Task: estimate the vdW-DF2 result for Li$_3$NbO$_4$ (I4/mmm) (biaxial ε$_∥$ = -1.5%, (110) plane).
Answer: volume 9.5 Å³ per atom
Measurements on unstrained Li3NbO4 (C2/m) find a volume of 9.39 Å³/atom (20 K, diffraction).

Task: estimate the DFT (PBEsol) result for La$_6$InAgZn$_4$ (I4/mmm) (lattice fixed to that of Y$_6$InAgZn$_4$).
Answer: lowest optical phonon at the zone centre (negative if imaginary) -41.03 cm⁻¹

Task: estimate the DFT (PBEsol) result for SnGeSi4 (P3m1) (at 1 GPa) (remark: without LO-TO splitting).
Answer: top optical phonon 475 cm⁻¹

Q: What does rVV10 give for TaSn3Se8 (P2/m)?
A: The volume is 26.5 Å³ per atom.

Q: What does HSEsol give for NaLa2RuO6 (C2/m) (remark: not the ground state)?
A: The transverse speed of sound in a polycrystal is 2.399 km/s and the elastic Debye temperature is 343.1 K.

Task: estimate the DD-PBE0 result for CaGeTe$_2$ (Pm).
Answer: theoretical smallest direct gap 1.263 eV

Task: estimate the BLYP result for LaYSc2Au4Ga4 (C2/m).
Answer: density of states within about 0.4 eV of the Fermi level 0.557 states/eV per atom

Q: What does vdW-DF-cx give for MnFeS$_2$ (P-4m2)?
A: The theoretical band gap is 0.00 eV.

Q: What does PET-MAD-S 1.6 (machine-learned potential) give for Ag$_5$F$_4$Br (I4/m)?
A: The energy of formation is -1.04 eV per atom.

Q: What does r2SCAN+rVV10 give for Al$_2$AsSbO$_8$ (Cmmm)?
A: The mean electron mass is 0.32 electron masses.

Task: estimate the PET-OMAD-S (machine-learned potential) result for Ti$_3$Ru (Pm-3n) (remark: doubtful: the cell is unstable against strain in DFT).
Answer: longitudinal speed of sound in a polycrystal 4.938 km/s, transverse speed of sound in a polycrystal 1.460 km/s and elastic Debye temperature 200.0 K

Q: What does hybrid DFT (HSE06) give for Rb$_2$CrF$_5$ (P4/mmm)?
A: The net moment is 0.00 μB per atom.